Computed values

According to PBEsol, NbTi2Sb [No. 123] (remark: without LO-TO splitting) has a maximum zone-center phonon frequency (no LO-TO splitting) of 257 cm-1.

At the rVV10 level, NO2 [No. 204] (under 1 GPa pressure) (remark: without LO-TO splitting) shows a maximum zone-center phonon frequency (no LO-TO splitting) of 1690 cm-1. Measurements on NO2 (Im-3) at ambient pressure find a highest zone-centre phonon of 1724 cm⁻¹ (Raman).

According to rVV10, AgCaSeCl [No. 166] (+3% equibiaxial strain in (0001)) (remark: without LO-TO splitting) has a maximum zone-center phonon frequency (no LO-TO splitting) of 228 cm-1.

According to r2SCAN, Al3PAs2 [P63mc] (-2% uniaxial strain along [1-100]) (remark: without LO-TO splitting) has a maximum zone-center phonon frequency (no LO-TO splitting) of 462 cm-1.